compound; symmetry; method; mean atomic volume [Å³ per atom]; measured
LiTl3O2; P-1; r2SCAN; 20; -
Nowotny phase Nb5Si3N; -; r2SCAN; 15; -
Mn3Co4Al; No. 139; r2SCAN+rVV10; 11; -
FeRh5Ga4; No. 123; r2SCAN; 13; -
La2SnTe; C2/c; r2SCAN; 35; -
Ti35Sn; P-6m2; r2SCAN; 17; -
PbTi3O7; No. 11; r2SCAN+rVV10; 12; -
Bi15Sc16RuS48; No. 146; r2SCAN; 24; -
B2 LaMg; No. 221; r2SCAN; 32; volume 31.17 Å³/atom (diffraction)
Hf5CoSb2; No. 140; r2SCAN; 20; -
Ta3GeN; No. 63; r2SCAN+rVV10; 14; -
pyrochlore Lu2V2O7; Fd-3m; r2SCANh; 11; -
CeCoAl; No. 12; r2SCAN; 18; -
Er2Rh3Ge; No. 166; r2SCAN; 17; -
CuTiF6; P-1; HSE06; 14; -
NdTe; Fm-3m; PBEsol; 31; volume 30.69 Å³/atom (diffraction)